Computed values

At the DFT (PBEsol) level, O₅Pb₂W [C2/m] shows a me* of 1.08 m0.
According to WC, BeSiZr [P6₃/mmc] (ε_biax = -0.75% in the (101̄0) plane) has a V/N of 14 Å³/atom.
At the DFT (PBEsol) level, IrRu [P6̄m2] shows a ρλ perpendicular to the c-axis of 5.114 10⁻¹⁶ Ω m² and a ρλ figure of merit for c-axis transport of 4.699 10⁻¹⁶ Ω m².
At the LAK level, Fe2CuNi [P3m1] shows a computed electronic band gap of 0.0 eV.
According to MACE-MPA-0+D3(BJ) (machine-learned potential), AlCu₂InO₄ [P3̄m1] (+1.2% uniaxial deformation along [11̄00]) has a V/N of 12 Å³/atom.
At the SevenNet-0 (machine-learned potential) level, CdMgS₂ [R3m] (ε_biax = +1% in the (0001) plane) shows a V/N of 25 Å³/atom.
According to PBE+D3(BJ), TiS₂ (titanium disulfide) [P3̄m1] has an average DOS within approximately ±0.2 eV of the Fermi level of 0.179 states/eV per atom and a mean magnitude of the group velocity on the Fermi surface of 3.312 10⁵ m/s.
At the HSE06@PBE level, GeN₈Sn₅ [F4̄3m] shows a computed electronic band gap of 1.5 eV.
At the GW (G₀W₀@PBE) level, CdMgTe₃Zn [P3m1] shows a computed Eg^dir of 1.716 eV.
According to DFT (PBE), SnGe2Si3N8 [Pm] (-1% uniaxial strain along [010]) has an energy relative to the unstrained structure of 1.488 meV per atom and a σ_uniaxial (tensile > 0) of -3.787 GPa.
At the SCAN level, GePt₄Si₃ [Pm] (+2% uniaxial deformation along [100]) shows an average DOS within approximately ±0.2 eV of the Fermi level of 0.232 states/eV per atom.
According to DFT-LDA, Zr2SiGe [Pmmm] has an average DOS within approximately ±0.2 eV of the Fermi level of 0.426 states/eV per atom.
At the HSE06@PBE level, Al₂AsGaSb₂ [Imm2] (ε_biax = +1.5% in the (001) plane) shows a computed Eg^dir of 1.081 eV.
According to PET-OMat-S (machine-learned potential), magnetite (Fe3O4) [Fd-3m] has a V/N of 11 Å³/atom. In experiments on Fe3O4 (Fd-3m), the volume is 10.58 Å³/atom (293 K, diffraction).
At the LAK level, HfLi₈O₆ [R3̄] (pressurized to 2.5 GPa) shows a computed Eg^dir of 6.557 eV.
At the PET-MAD-S 1.6 (machine-learned potential) level, CuFH₃Mg [Amm2] shows a minimum optical phonon frequency ω_min at the Γ point (imaginary modes negative) of 119.6 cm⁻¹.
According to RPBE, TlCl (thallium(I) chloride) [Cmcm] (remark: doubtful: it includes the strain energy of another functional's geometry) has a relative energy E_rel vs. the CsCl-type polymorph of -35.66 meV per atom.
At the SevenNet-0 (machine-learned potential) level, AlBiGa₂O₆ [Cm] (remark: without LO-TO splitting) shows a maximum zone-center phonon frequency (no LO-TO splitting) of 664 cm⁻¹.
According to GW (G₀W₀@PBE), delafossite AlAuO₂ [R3̄m] has a computed electronic band gap of 1.6 eV.
At the DFT (PBE) level, MoN₃W₂ [Amm2] (ε_biax = -3% in the (010) plane) shows a maximum first-shell bond length around nitrogen of 2.181 Å and a strain component in the direction normal to (010) of 2.354 %.
According to DFT (PBEsol), Sr2ZrHfO6 [Amm2] (at 2 GPa) has a unit-cell edge length a of 8.191 Å, a lattice parameter b of 5.790 Å, a cell length c of 5.820 Å, a calculated density of 6.510 g/cm^3, a mean NN distance of 2.156 Å and an avg. NN distance at the Hf site (4 neighbors) of 2.032 Å.
At the DFT (PBEsol) level, MgNiFe4O8 [F-43m] (remark: doubtful) shows a magnetization M of 0.4 μB/atom. In the lab, MgNiFe4O8 (alloy, Fd-3m) shows a saturation moment per atom of 0.2132 μB (nanostructure, 5 K, SQUID saturation magnetization).
According to PET-MAD-S 1.6 (machine-learned potential), Sc2As2Te3 [R-3m] (remark: doubtful: it includes the strain energy of another functional's geometry) has a heat of formation of -0.1 eV/atom.
At the DFT-LDA level, an isolated sheet of SnO₂ (tin dioxide) shows a mean 2D Young's modulus of 128.0 N/m.
According to DFT (r2SCAN), Cd2SbTaAs4 [Pmm2] has a minimum optical phonon frequency ω_min at the Γ point (imaginary modes negative) of 30.43 cm⁻¹.
According to vdW-DF-C09, MgSSeZn [P3m1] (uniaxial ε_[0001] = +1.6%, ε⊥ = 0) has an energy relative to the unstrained structure of 2.047 meV per atom and a σ_uniaxial (tensile > 0) of 1.778 GPa.
According to DFT (PBEsol), V2H [C2/m] has an average DOS within approximately ±0.2 eV of the Fermi level of 0.705 states/eV per atom and a mean magnitude of the group velocity on the Fermi surface of 3.474 10⁵ m/s.
At the PET-OMat-S (machine-learned potential) level, CNNbTa [Pmm2] (uniaxial ε_[010] = +2%, ε⊥ = 0) shows an energy relative to the unstrained structure of 10.05 meV per atom and a σ_uniaxial (tensile > 0) of 13.78 GPa.
At the PET-OMat-S (machine-learned potential) level, Ag₃In₂Zr₃ [Pmm2] (remark: doubtful: it relaxed to a cell whose proportions differ from the given one's by over 8%) shows a Voigt–Reuss–Hill shear modulus of 20.19 GPa and an E_VRH of 55.89 GPa.
At the DFT (PBE) level, LuInGa2O6 [P-3m1] shows a me* of 0.25 m0.
According to DFT (PBEsol), CGeN₂O [P2₁] (shear strain of +2.25% between the [100] and [010] directions) has an energy relative to the unstrained structure of 1.546 meV per atom and a τ of 2.310 GPa.
At the PET-OMat-S (machine-learned potential) level, Fe₄LuP₁₂ [Im3̄] (remark: without LO-TO splitting) shows a maximum zone-center phonon frequency (no LO-TO splitting) of 404 cm⁻¹.